Computed values

With PBEsol, we obtain for Be1 Sb2 Sn1 (I-42d) a V/N of 27.6 Å3/atom.
Calculations on Hg1 Mn3 S1 Te3 (Amm2) with r²SCAN (remark: not the ground state) yield a V/N of 30.4 Å3/atom.
With r²SCAN, we obtain for P2 Si2 Ta1 V1 (P4mm) a V/N of 14.2 Å3/atom.
With SCAN+rVV10, we obtain for As1 B3 In1 P3 (P3m1) a V/N of 15.4 Å3/atom.
With WC, we obtain for C6 Ge1 Si5 (Pmm2) a V/N of 10.7 Å3/atom.
Experimentally, Cu1 Nb1 O3 (C2/m) has a volume of 13.54 Å³/atom (diffraction). Calculations on Cu1 Nb1 O3 (R-3) with HSE06 yield a V/N of 11.8 Å3/atom.
With PBEsol, we obtain for Ba1 Pb3 S6 Sr2 (C2/m) a V/N of 27.1 Å3/atom.
Experiment gives Mn1 Rh1 (Pm-3m) a volume of 14.10 Å³/atom (diffraction). Calculations on Mn1 Rh1 (Pm-3m) with AM05 yield a V/N of 13.3 Å3/atom.
Calculations on In1 N4 Sc2 Y1 (P2/m) with PET-OMat-S (machine-learned potential) yield a V/N of 12.7 Å3/atom.
Calculations on ordered TlCd0.5Zn0.5F3 (P4/mmm) (at 4 GPa) with PBEsol+U yield a V/N of 14.7 Å3/atom.
With HISS, we obtain for ordered Ta0.6Nb0.4 (R-3m) a V/N of 18.0 Å3/atom.
Calculations on CsLi2N (P1) with PBEsol+SOC yield a V/N of 20.5 Å3/atom.
With PET-OMAD-S (machine-learned potential), we obtain for Ag1 Bi2 Rb1 S4 (C2) a V/N of 28.8 Å3/atom.
In experiments on TiO2 (P42/mnm), the volume is 10.40 Å³/atom (diffraction). Calculations on TiO2-B with Buckingham (force field) yield a V/N of 11.9 Å3/atom.
Calculations on As1 Cl6 Mg1 Rb1 (P312) with sX-LDA yield a V/N of 27.6 Å3/atom.
Calculations on Ca3 O4 V1 (P2/c) with HSE06 yield a V/N of 12.7 Å3/atom.
With PBEsol, we obtain for ordered MgHf0.5Zr0.5Cu2 (P4/mmm) a V/N of 15.5 Å3/atom.
With OFR2, we obtain for ordered Mg0.4Cd0.2Zn0.4Se (I-4m2) a V/N of 24.8 Å3/atom.
With r²SCAN, we obtain for Co2 Ge1 Zn2 (P-3m1) (-0.8% uniaxial strain along [11-20]) a V/N of 13.2 Å3/atom.
Calculations on ordered Al0.25Ga0.75Y (P4/mmm) with r²SCAN yield a V/N of 22.9 Å3/atom.
Calculations on Ag1 As1 O4 Sr1 (Cmcm) with r2SCAN+D3(BJ)-ATM yield a V/N of 15.0 Å3/atom.
Calculations on Al1 Br6 Lu1 (C2) with rVV10 yield a V/N of 30.3 Å3/atom.
Calculations on ordered PbSe0.5Te0.5 (R3m) with r2SCAN+rVV10 yield a V/N of 40.3 Å3/atom.
With r2SCAN+SOC, we obtain for Ag1 As1 Te2 Tl2 (I-4m2) a V/N of 33.5 Å3/atom.